First-principles data

| formula | space group | case | functional | remark | result | experimental value |
|---|---|---|---|---|---|---|
| hexagonal Sb2Te | P-3m1 | +3% biaxial strain in the (0001) plane | rVV10 | - | lowest optical phonon at the zone centre (negative if imaginary) 25.49 cm⁻¹ | - |
| Mg2STe | P3m1 | - | SCAN+rVV10 | - | volume 27.4 Å³/atom | - |
| Au2AgCu | P4/mmm | - | HSE06 | - | density of states within about 0.2 eV of the Fermi level 0.234 states/eV per atom; mean Fermi velocity 13.16 10⁵ m/s | - |
| Li₅Se | P6̄2m, hexagonal | cell parameters taken from Ag₅Se | r2SCAN | - | resistivity times mean free path, ρλ (along c) 22.15 10⁻¹⁶ Ω m² | - |
| Sn4GeSi3 | Cm | - | HSE06 | - | hole mass (harmonic mean over directions) 0.096 m_e; energy of mixing from Ge5Si3 and Sn5Si3 in the Cm structure 8.371 meV/atom | - |
| TiVW₂ | P4/mmm, tetragonal | - | SevenNet-l3i5 (machine-learned potential) | - | shear modulus (Hill average) 48.81 GPa; Young's modulus (Hill average) 135.6 GPa; elastic constant C11 261.9 GPa; elastic constant C12 172.0 GPa; elastic constant C13 168.1 GPa; elastic constant C33 303.9 GPa | - |
| CsNaCdO₂ | C2/m, monoclinic | - | r²SCAN+D3(BJ) | - | mean electronic relative permittivity 3.724; long-wavelength refractive index (mean over directions) 1.930 | - |
| Co₂AgAl | P3m1, trigonal | +1% [11̄00] uniaxial strain | rMS-RPBEl | - | net moment 0.87 μB/atom | - |
| MnCoAl | P4/nmm, tetragonal | - | optB88-vdW+SOC | - | density of states within about 0.2 eV of the Fermi level 0.907 states/eV per atom; largest spin moment on one atom 1.304 μB; largest orbital moment on one atom, in size 0.041 μB | - |
| Al₇N₂P₅ | R3m, rhombohedral | - | PBEsol | - | volume 17.4 Å³/atom | - |
| Ga2AlBSb4 | P-42m | - | LDA | - | bulk modulus 66 GPa | - |
| CaBi₂O₆ | P3̄1m, trigonal | biaxially strained by +1% in the (0001) plane | PBEsol | - | lowest optical phonon at the zone centre (negative if imaginary) 72.43 cm⁻¹ | - |
| ordered Mg₀.₃₇₅Cd₀.₁₂₅Zn₀.₅Te | P3m1, trigonal | - | SCAN+rVV10 | doubtful: it includes the strain energy of another functional's geometry | energy of formation -0.62 eV/atom | - |
| ordered Ag₂CdSiSe₃.₅S₀.₅ | Pm, monoclinic | - | AM05 | doubtful: it includes the strain energy of another functional's geometry | energy of formation -0.35 eV/atom | - |
| cubic BaSnO3 | Pm-3m | - | AM05 | - | volume 14.4 Å³/atom | volume = 13.87 Å³/atom (diffraction) |
| Ta8Ag | I4/mmm | - | HSE06 | - | calculated band gap 0.00 eV | - |
| TiMoS₃Se | P3m1, trigonal | - | PBEsol | doubtful: it includes the strain energy of another functional's geometry | energy of formation -1.02 eV/atom | - |
| SrYPt₂ | Amm2, orthorhombic | - | HSE06 | - | density of states within about 0.2 eV of the Fermi level 0.387 states/eV per atom; mean Fermi velocity 5.686 10⁵ m/s | - |
| Ti₃Ir₂Ga₃ | P6̄2m, hexagonal | - | r2SCAN | - | energy of formation -0.72 eV/atom | - |
| Mg2SnPbPAs3 | P1 | - | HSE06 | - | energy of formation -0.31 eV/atom | - |
| ordered In₀.₂Al₀.₈Sb₀.₂As₀.₈ | Imm2, orthorhombic | biaxially strained by +1.5% in the (001) plane | r2SCAN | - | lowest optical phonon at the zone centre (negative if imaginary) 55.63 cm⁻¹; mean electronic relative permittivity 9.463; long-wavelength refractive index (mean over directions) 3.076 | - |
| Sr₄SbBr₅ | C2/m, monoclinic | - | r2SCAN | - | mean electronic relative permittivity 3.578; long-wavelength refractive index (mean over directions) 1.892 | - |
| LiThNS | R3̄m, rhombohedral | - | optB88-vdW | - | mean electron mass 0.69 m_e | - |
| ZrIrCu | Cmcm, orthorhombic | - | PBEsol | - | lowest optical phonon at the zone centre (negative if imaginary) 93.36 cm⁻¹ | - |
| SrPt2Hg3 | P6/mmm | +1.12% shear strain between [0001] and [11-20] | PBEsol | - | calculated band gap 0.00 eV | - |
| CaSn2Te3 | P-3m1 | - | TM | - | mean electron mass 0.18 m_e | - |
| Cu₃Sb (tricopper antimonide) | P6₃/mmc, hexagonal | - | PBEsol | - | volume 14.3 Å³/atom | - |
| Ag4Pd2GaAl | P-6m2 | - | AM05 | - | density of states within about 0.2 eV of the Fermi level 0.392 states/eV per atom | - |
| rhombohedral barium titanate | R3m, rhombohedral | biaxially strained by +1% in the (101̄0) plane | mBEEF | - | energy relative to the unstrained cell 1.345 meV/atom; mean in-plane stress, positive in tension 1.965 GPa | - |
| CaMgAgAuZn | C222₁, orthorhombic | - | WC | doubtful: it includes the strain energy of another functional's geometry | energy of formation -0.41 eV/atom | - |
| D022 VPt3 | I4/mmm | -0.75% uniaxial strain along [110] | r2SCAN | - | density of states within about 0.2 eV of the Fermi level 0.748 states/eV per atom; mean Fermi velocity 4.068 10⁵ m/s; spin polarisation near the Fermi level 41.21 %; largest spin moment on one atom 1.303 μB; energy relative to the unstrained cell 0.946 meV/atom; uniaxial stress, positive in tension -2.865 GPa | unstrained VPt3 (phase not stated): ordered moment = 1 μB (for V, 1.7 K, atomically ordered) |
| KTlI₂ | R3m, rhombohedral | - | r²SCAN+SOC | - | mean electron mass 0.43 m_e | - |